* Mg2Sc2Ni [I4/mmm], biaxially strained by -2% in the (001) plane: DFT (PBEsol) volume 19.5 Å³ per atom
* OsPd5 [Cmmm]: DFT (PBEsol) volume 14.4 Å³ per atom
* Mg2ZnO3 [Cc], biaxially strained by +1.2% in the (001) plane: rigid-ion Morse (force field) volume 12.1 Å³ per atom
* Na2BrCl [P4/nmm], (2+2) SL: PET-OMAD-S+D3(BJ) (machine-learned potential) volume 22.8 Å³ per atom
* HfTiSi2O8 [C222], -2.25% axial strain in the [010] direction: r²SCAN+D3(BJ)-ATM volume 10.5 Å³ per atom
* SrMgZnGa2 [I-4m2], at 2 GPa: PET-OMat-S (machine-learned potential) volume 21.6 Å³ per atom
* GaSi2Ge [R3m]: DFT (PBEsol) volume 17.8 Å³ per atom
* zinc silicate [I-42m], +0.5% axial strain in the [001] direction: DFT (r2SCAN) volume 12.3 Å³ per atom [experimental value: unstrained Zn2SiO4 (R-3): volume 12.52 Å³/atom (diffraction)]
* Al2NP [Pmn21]: DFT (r2SCAN) volume 14.6 Å³ per atom
* PdIn2 [Fm-3m]: DFT (PBEsol) volume 21.4 Å³ per atom
* CsZn2BO3Cl2 [R32], -1.5% biaxial strain in the (0001) plane: SevenNet-0 (machine-learned potential) volume 23.7 Å³ per atom
* InGa5As6 [P31m], -3% uniaxial strain along [11-20]: MACE-MPA-0 (machine-learned potential) volume 24.4 Å³ per atom
* Hf3TiCN3 [Pm-3m]: DFT (r2SCAN) volume 11.3 Å³ per atom
* Sn4SSe7 [P3m1]: r²SCAN+D3(BJ) volume 25.9 Å³ per atom
* NbRu2 [P-6m2]: PET-OMAD-S (machine-learned potential) volume 14.6 Å³ per atom
* ZrTi2O6 [Cm], at 2.5 GPa: rigid-ion Morse (force field) (remark: doubtful) volume 11.6 Å³ per atom